DFT results

Compound  Space group  Theory  Remark  Computed electronic band gap [eV]  experimental value
ThTe₂Br₂  C2/m  HSE06 hybrid DFT  -  0.8  -
ScBiBr₆  R3̄  HSE06 hybrid DFT  -  3.2  -
Sb₂SiS₂F₆  C2  HSE06 hybrid DFT  -  3.2  -
Mo₂Tl₂O₇  Cmce  r²SCAN+rVV10  -  2.3  -
Zn₂GeMo₂O₈  P6₃cm  r2SCAN meta-GGA  -  2.0  -
LiSrH2I  Cmcm  r2SCAN meta-GGA  -  2.0  -
indium trichloride (InCl₃)  P6₃/mmc  HSE06 hybrid DFT  -  4.2  -
Sn₂Ag₂SrTe₄  R3̄m  HSE06 hybrid DFT  -  1.2  -
Be₂BrF₃  Ima2  HSE06 hybrid DFT  -  6.9  -
lithium aluminum ditelluride (LiAlTe₂)  Pna2₁  HSE06 hybrid DFT  -  3.1  -
24R-carborundum  R3m  HSE06 hybrid DFT  -  2.6  band gap = 2.73 eV (24R, indirect, exciton energy gap (exciton binding energy not added), low temperature, optical absorption and luminescence)
CdLi₂SiO₄  I4̄2m  DD-r²SCANH with spin-orbit coupling  -  6.1  -
Cu₄BaSe₃  Cmcm  r2SCAN meta-GGA  -  0.4  -
cubic double perovskite caesium silver indium bromide  -  evGW0  -  1.7  optical gap = 2.36 eV (powder, diffuse reflectance)
ordered SiSe₀.₅S₁.₅  P222₁  vdW-DF-cx  -  2.6  -
palladium disulfide (PdS₂)  Pbca  HSE06 hybrid DFT  -  1.8  band gap = 0.7 eV
BaAsS3  P21/c  DD-r²SCANH with spin-orbit coupling  -  3.9  -
In₃ScSr₂O₈  Pmn2₁  an optimally tuned hybrid with spin-orbit coupling  -  4.7  -
ZrLi₃P₂  P3̄m1  DFT (PBEsol)  -  0.0  -
ReAsO₆  R3̄  HSE06 hybrid DFT  -  2.9  -
Sr4CaO(O2)4  I4/mmm  HSE06 hybrid DFT  -  4.2  -
CsHBrCl  Ima2  HSE06 hybrid DFT  -  5.9  -
pyrite-type PtP2  Pa-3  HSE06 hybrid DFT  -  1.7  -
LiDyTi2O6  Pmc21  HSE06 hybrid DFT  4f levels left out  4.9  -
tetragonal thallous perrhenate  -  HSE06 hybrid DFT  -  3.8  -
TlMgAs  F4̄3m  HSE06 hybrid DFT  -  0.6  -
Li4CeGe2  R-3m  HSE06 hybrid DFT  -  0.3  -
NaBO2  P21/c  HSE06 hybrid DFT  -  6.4  -
Zr₂N₂ICl  C2/m  HSE06 with spin-orbit coupling  -  1.9  -
cubic rubidium tetrahydridoborate  F4̄3m  HSE06 hybrid DFT  -  7.3  -
bismuth orthotantalate (BiTaO₄)  Pnna  HSE06 hybrid DFT  -  4.5  BiTaO4 (P-1): band gap = 3.06 eV (powder, UV-vis diffuse reflectance)
NH₄BiI₄  C2  HSE06+D3  -  2.2  -